Task: estimate the r²SCAN+rVV10 result for Rb2Te2 in P-62m, no. 189.
Answer: volume 46.6 Å³ per atom

Q: What does r2SCAN give for RuSnBa3O7 in I4mm, no. 107?
A: The volume is 14.9 Å³ per atom.

Task: estimate the r2SCAN result for Be2SiC2 in P-4m2, no. 115.
Answer: volume 8.1 Å³ per atom

Task: estimate the r2SCAN result for Ba6N3H2Br in P-3m1, no. 164.
Answer: volume 25.8 Å³ per atom

Q: What does r2SCAN give for NaCl-type lithium iodide?
A: The volume is 27.3 Å³ per atom.
Experiment gives LiI (Fm-3m) a volume of 27.00 Å³/atom (diffraction).

Task: estimate the r2SCAN result for ScNi3Ge2 in P63/mmc.
Answer: volume 13.5 Å³ per atom

Q: What does r²SCAN+U give for VCs2P4O13 in I4mm, no. 107?
A: The volume is 17.5 Å³ per atom.

Task: estimate the r2SCAN result for ZnBa2O3 in C2/c, no. 15.
Answer: volume 17.4 Å³ per atom
As measured, it has a volume of 17.36 Å³/atom (diffraction).

Q: What does r2SCAN give for ZrSc in P-6m2, no. 187?
A: The volume is 24.0 Å³ per atom.

Q: What does r2SCAN give for InYSr in Pnma, no. 62?
A: The volume is 34.4 Å³ per atom.

Q: What does r2SCAN give for Fe3YBa2O8 in P4/mmm, no. 123?
A: The volume is 12.9 Å³ per atom.

Task: estimate the r2SCAN result for Ag3SrSb2 in P-3m1, no. 164.
Answer: volume 24.7 Å³ per atom